DFT results

Compound	Space group	System	measured	Functional	Calculated direct gap Eg,dir [eV]
RbCaInP2	No. 115	biaxially strained by +2.4% in the (001) plane	-	HSE06@PBE	1.462
ferroelectric LiNbO3	No. 161	-	smallest direct gap 4.0 eV (single crystal, 298 K, direct transition)	LDA	3.329
Mg2SnGeO6	No. 146	-	-	GGA-PBE	3.163
Cd3SeTe2	P3m1	-	-	HSE06@PBE	1.074
Na2BiSbO6	R3	+1% biaxial strain in the (0001) plane	-	GGA-PBE	1.493
InAlO3	-	sheet	-	HSEsol	2.831
ordered Ga0.25Al0.75N	No. 156	(0001) in-plane biaxial strain of +3%, no out-of-plane cell relaxation	Ga0.25Al0.75N (alloy, wurtzite, P63mc): band gap 5.25 eV (film, 300 K, deep-UV photoluminescence)	revPBE+D3(BJ)	2.986
NaAg2SbS4	I-42m	at 2 GPa	-	GGA-PBE	0.745
Ba2ZrTiO6	Fm-3m	-	-	r²SCAN	2.809
CsPbI3	P4/mbm	-1.5% biaxial strain in the (001) plane	-	B3LYP	2.341
Pb3HfZrTiO9	P3m1	+2% biaxial strain in the (0001) plane	-	GLLB-SC	4.609
ordered MgBr1.5I0.5	No. 156	under an applied pressure of 3 GPa	-	GW (G₀W₀@LDA)	4.766